Computed values

## rhombohedral InAl3P2As2 (space group R3m, No. 160), at 4 GPa
PBEsol results
remark: without LO-TO splitting
ω_max(Γ): 469 cm^-1

## tetragonal chromium disilicide (space group I4/mmm, No. 139)
SevenNet-0 (machine-learned potential) results
remark: without LO-TO splitting
ω_max(Γ): 438 cm^-1
expt.: CrSi2 (P6222): highest zone-centre phonon 456 cm⁻¹ (the highest Raman-active mode, at 295 K, by Raman spectroscopy, on a single crystal)

## orthorhombic TiTaGe2 (space group Pmmm, No. 47)
PET-OMat-S (machine-learned potential) results
remark: without LO-TO splitting
ω_max(Γ): 302 cm^-1

## tetragonal NiCo2Ga3 (space group P4/mmm, No. 123)
PBEsol results
remark: without LO-TO splitting
ω_max(Γ): 250 cm^-1

## orthorhombic WCo2 (space group Cmcm, No. 63)
PBEsol results
remark: without LO-TO splitting
ω_max(Γ): 270 cm^-1

## tetragonal MgTaNi2 (space group P4/mmm, No. 123)
PBEsol results
remark: without LO-TO splitting
ω_max(Γ): 274 cm^-1

## cubic Cs2NaGaH6 (space group Fm-3m, No. 225), on the lattice of Cs2NaInH6
r2SCAN+D3(BJ) results
remark: without LO-TO splitting
ω_max(Γ): 1345 cm^-1

## monoclinic MgPb2SnTe4 (space group C2/m, No. 12), at 3 GPa
MACE-MPA-0 (machine-learned potential) results
remark: without LO-TO splitting
ω_max(Γ): 192 cm^-1

## tetragonal Ti2PdNiZn2In2 (space group P-4m2, No. 115), on the lattice of Zr2PdNiZn2In2
HSE06 results
remark: without LO-TO splitting
ω_max(Γ): 218 cm^-1

## NbTaB2 (space group Pmc21)
PBEsol results
remark: without LO-TO splitting
ω_max(Γ): 649 cm^-1

## tetragonal platinum(II) sulfide (space group P42/m, No. 84), -1.5% biaxial strain in the (001) plane
SevenNet-l3i5 (machine-learned potential) results
remark: without LO-TO splitting
ω_max(Γ): 407 cm^-1

## tetragonal Ga4As2BiP (space group I-4, No. 82)
vdW-DF2 results
remark: without LO-TO splitting
ω_max(Γ): 277 cm^-1

## tetragonal BiAlPAs (space group P-4m2, No. 115)
r2SCAN results
remark: without LO-TO splitting
ω_max(Γ): 367 cm^-1

## Cd3ZnTe4 (space group Amm2)
r2SCAN results
remark: without LO-TO splitting
ω_max(Γ): 160 cm^-1

## rhombohedral WMoO6 (space group R3m, No. 160)
MACE-MPA-0 (machine-learned potential) results
remark: without LO-TO splitting
ω_max(Γ): 1012 cm^-1

## cyclohexasulfur (sulfur), at 1 GPa
r2SCAN+D3(BJ) results
remark: without LO-TO splitting
ω_max(Γ): 472 cm^-1
expt.: S (R-3) at ambient pressure: highest zone-centre phonon 471 cm⁻¹ (183 K, Raman)

## orthorhombic MoWSi4 (space group Cmmm, No. 65)
PBEsol results
remark: without LO-TO splitting
ω_max(Γ): 442 cm^-1

## monoclinic K3NaN4F2 (space group Cm, No. 8)
PET-MAD-S 1.6 (machine-learned potential) results
remark: without LO-TO splitting
ω_max(Γ): 1950 cm^-1

## orthorhombic zirconium monoboride (space group Cmcm, No. 63)
PBEsol results
remark: without LO-TO splitting
ω_max(Γ): 645 cm^-1

## cubic HfAg2Zn (space group Fm-3m, No. 225)
PBEsol results
remark: without LO-TO splitting
ω_max(Γ): 154 cm^-1

## tetragonal CoCu8 (space group I4/mmm, No. 139), on the lattice of CoNi8
PBEsol results
remark: without LO-TO splitting
ω_max(Γ): 283 cm^-1

## rhombohedral Pb3Nb2O8 (space group R-3m, No. 166), on the lattice of Ba3Nb2O8
PBEsol results
remark: without LO-TO splitting
ω_max(Γ): 853 cm^-1

## RhCu2In (space group I-4m2)
MACE-MPA-0 (machine-learned potential) results
remark: without LO-TO splitting
ω_max(Γ): 196 cm^-1

## chalcopyrite CuBSe2
HSE06 results
remark: without LO-TO splitting
ω_max(Γ): 610 cm^-1

## cubic Ge3P4 (space group P-43m, No. 215)
r2SCAN results
remark: without LO-TO splitting
ω_max(Γ): 373 cm^-1

## MoAg8 (space group I4/mmm)
r2SCAN results
remark: without LO-TO splitting
ω_max(Γ): 163 cm^-1

## Hg4SSe2Te (space group P2/m)
PET-MAD-S 1.6 (machine-learned potential) results
remark: without LO-TO splitting
ω_max(Γ): 172 cm^-1

## trigonal K2ZnSnBi2 (space group P3m1, No. 156)
PET-MAD-S 1.6 (machine-learned potential) results
remark: without LO-TO splitting
ω_max(Γ): 173 cm^-1

## Sr2CuO3 (space group Immm)
PET-OMAD-S (machine-learned potential) results
remark: without LO-TO splitting
ω_max(Γ): 524 cm^-1

## orthorhombic potassium aluminate (space group Pna21, No. 33)
PBEsol results
remark: without LO-TO splitting
ω_max(Γ): 888 cm^-1

## cubic Y2Sc6N (space group Fm-3m, No. 225)
PBEsol results
remark: without LO-TO splitting
ω_max(Γ): 400 cm^-1

## rhombohedral Ge7Si3 (space group R3m, No. 160), +0.8% biaxial strain in the (11-20) plane
Tersoff (force field) results
remark: without LO-TO splitting
ω_max(Γ): 489 cm^-1